When the (100) surface of tetragonal intermetallic Ti4CoCu3 (I4mm, no. 107) (slab thickness = 4.3 Å) is calculated with DFT-r2SCAN, the workfunction is 4.11 eV.
When Sc substituting for Co in L10 CoPt (P4/mmm) (1 in 16) is calculated with DFT-PBEsol, the density of electronic states g(E) within roughly 0.4 eV on either side of the Fermi level is 1.122 states/eV per atom, the DOS spin polarization near EF is -56.36 %, the cell spin magnetic moment is 33.23 μB and the largest local magnetic moment (spin contribution) is 1.942 μB.
When a neutral antimony vacancy in orthorhombic Ca5Zn2Sb (calcium zinc antimonide) (Fmmm, no. 69) (32-atom supercell, referenced to the pure elements) is calculated with r²SCAN+SOC (remark: doubtful: it includes the strain energy of another functional's geometry), the E_f is 3.29 eV.
When the (10-10) surface of hexagonal Sc2Co3Si (scandium cobalt silicide) (P63/mmc, no. 194) (slab thickness = 4.3 Å) is calculated with HISS (remark: doubtful), the workfunction is 3.23 eV.
When Cu substituting for Fe in TiNbFe4 (F-43m) (1 in 16) is calculated with DFT-r2SCAN (remark: doubtful), the density of electronic states g(E) within roughly 0.4 eV on either side of the Fermi level is 0.913 states/eV per atom, the DOS spin polarization near EF is -4.14 %, the cell spin magnetic moment is 25.46 μB and the largest local magnetic moment (spin contribution) is 2.432 μB.
When a freestanding sheet of orthorhombic CoTeMoO6 (P21212, no. 18) (1-layer) is calculated with LDA+U (remark: not the ground state), the largest local magnetic moment (spin contribution) is 2.630 μB.
When the (110) surface of RhCoNiAl3 (P4mm) (8.2 Å film) is calculated with DFT-PBEsol, the density of electronic states g(E) within roughly 0.2 eV on either side of the Fermi level is 0.474 states/eV per atom, the DOS spin polarization near EF is -2.60 % and the largest local magnetic moment (spin contribution) is 0.173 μB.
When the (110) surface of tetragonal intermetallic RhPtCu4 (P4/mmm, no. 123) (slab thickness = 7.7 Å) is calculated with LDA (VWN), the density of electronic states g(E) within roughly 0.2 eV on either side of the Fermi level is 0.925 states/eV per atom.
When Ta7Ru6B8 (P6/m) is calculated with DFT (LDA), the density of electronic states g(E) within roughly 0.4 eV on either side of the Fermi level is 0.388 states/eV per atom.
When hexagonal intermetallic SrCu2Sn (P63/mmc, no. 194) is calculated with PET-OMAD-S (machine-learned potential) (remark: without LO-TO splitting), the highest-frequency Γ mode without LO–TO splitting is 210 cm^-1.
We ran DFT-PBEsol on trigonal Fe3Al2Si (iron aluminum silicide) (P-3m1, no. 164) and found that its unit-cell parameter a is 3.953 angstrom and its lattice parameter c is 4.856 angstrom.
When the (11-20) surface of rhombohedral ordered In0.75Al0.25P (R-3m, no. 166) (slab thickness = 9.5 Å) is calculated with DFT-HSE06, the computed bandgap is 0.00 eV. Experimentally, In0.75Al0.25P (alloy, P63mc) has a band gap of 2.05 eV (nanostructure, 300 K, cathodoluminescence).
We ran DFT-PBEsol on the (010) surface of ZnTiO3 (Cmc21) (13.7 Å film) and found that its computed bandgap is 2.43 eV. Experimentally, bulk ZnTiO3 (R-3) has a band gap of 3.06 eV.
We ran rVV10 on a neutral selenium vacancy (site 4 of 4) in monoclinic TiSnPt2Se8 (titanium tin platinum selenide) (C2/m, no. 12) (24-atom simulation cell) (remark: doubtful: it relaxed to a cell whose proportions differ from the given one's by over 8%) and found that its density of electronic states g(E) within roughly 0.4 eV on either side of the Fermi level is 0.297 states/eV per atom.
When trigonal ordered Hf0.5Zr0.5SSe (P3m1, no. 156) is calculated with HSE06+D3(BJ), the computed widest DOS gap near the Fermi level EF is 1.312 eV and the computed energy separation between the highest filled and lowest empty states is 1.312 eV.
When the (100) surface of tetragonal ordered SnAs0.8P0.2 (I4/mmm, no. 139) (slab thickness = 8.0 Å) is calculated with HISS (remark: doubtful: it includes the strain energy of another functional's geometry), the E_surf is 0.43 J m-2.
When a neutral bromine vacancy in rhombohedral Sr2SbBr (R-3m, no. 166) (28-atom simulation cell) is calculated with RS-DDH (remark: doubtful), the computed widest DOS gap near the Fermi level EF is 0.832 eV and the cell spin magnetic moment is 1 μB.
We ran DFT-r2SCAN on H substituting for O in BeO (P42/mnm) (1 in 32) and found that its cell spin magnetic moment is 1 μB and its largest local magnetic moment (spin contribution) is 0.077 μB.
We ran r²SCAN+rVV10 on chromium incorporated on the tin sublattice (site 1 of 2) in monoclinic TiSn3S8 (titanium tin sulfide) (C2/m, no. 12) (1 of 6 replaced) and found that its unit-cell parameter a is 23.69 angstrom, its b is 3.591 angstrom, its lattice parameter c is 6.242 angstrom, its average distance from the dopant site to its 6 nearest neighbors is 2.434 angstrom and its change in cell volume per atom is -4.014 %.
When Ti substituting for La (8-fold site) in La2SiO5 (P21/c) (1 in 8) is calculated with DFT-PBEsol (remark: doubtful: two programs disagree under PBEsol), the largest local magnetic moment (spin contribution) is 0.621 μB.
When a (101)-oriented film of intermetallic CoAu5 (film thickness ~11 Å, {331}-oriented with respect to the parent cubic axes) is calculated with DFT-HSE06, the density of electronic states g(E) within roughly 0.2 eV on either side of the Fermi level is 0.274 states/eV per atom, the DOS spin polarization near EF is -4.18 % and the largest local magnetic moment (spin contribution) is 2.385 μB.
We ran DFT-HSE06 on wurtzite-stannite Cu2CdSiS4 and found that its unit-cell parameter a is 7.641 angstrom, its b is 6.508 angstrom and its lattice parameter c is 6.271 angstrom. Measurements on it find a = 7.609, b = 6.481, c = 6.249 Å (single crystal, 296 K, single-crystal XRD, on the paper's own axes).
We ran HSE06@PBE on LiIO3 (P63) and found that its computed bandgap is 4.64 eV. Experiment gives it an optical gap of 4.0 eV (single crystal, approximate one-photon absorption edge).
When orthorhombic Au3SnBiSb (gold tin bismuth antimonide) (Cmcm, no. 63) is calculated with DFT-HSE06, the E_form is 0.00 eV atom⁻¹.
When the (100) surface of tetragonal intermetallic BaGa3Al (I4mm, no. 107) (slab thickness = 6.8 Å) is calculated with DFT-PBEsol, the E_surf is 0.84 J m-2.
We ran DFT-HSE06 on rhombohedral intermetallic Sc4Ag2ZnGa (R-3m, no. 166) (remark: doubtful: it includes the strain energy of another functional's geometry) and found that its E_form is -0.42 eV atom⁻¹.
We ran DFT-PBEsol on a neutral F interstitial in Cs3KAu2P2 (Pm) (32-atom cell, from the pure elements) and found that its E_f is -3.84 eV.
We ran DFT-r2SCAN on a neutral lanthanum vacancy (site 3 of 3) in tetragonal La7Bi2SbN2 (I4/mmm, no. 139) (24-atom simulation cell) and found that its density of electronic states g(E) within roughly 0.4 eV on either side of the Fermi level is 0.701 states/eV per atom.
When the (100) surface of tetragonal CsNaHgTe2 (cesium sodium mercury telluride) (I-4m2, no. 119) (slab thickness = 11.9 Å) is calculated with DFT (LDA), the conduction band minimum below the vacuum level is 3.87 eV.
When tetragonal LaSb2O4Br (P4/mmm, no. 123) is calculated with DFT-HSE06, the volume is 17.2 A^3/atom.
We ran DFT-r2SCAN on RhCo2Al3 (P4/mmm) and found that its total magnetic moment per atom is 0.10 Bohr magnetons per atom.
When the (001) surface of monoclinic Hf2Zr2Nb3N7 (hafnium zirconium niobium nitride) (C2/m, no. 12) (slab thickness = 14.0 Å) is calculated with DFT-r2SCAN, the workfunction is 2.60 eV.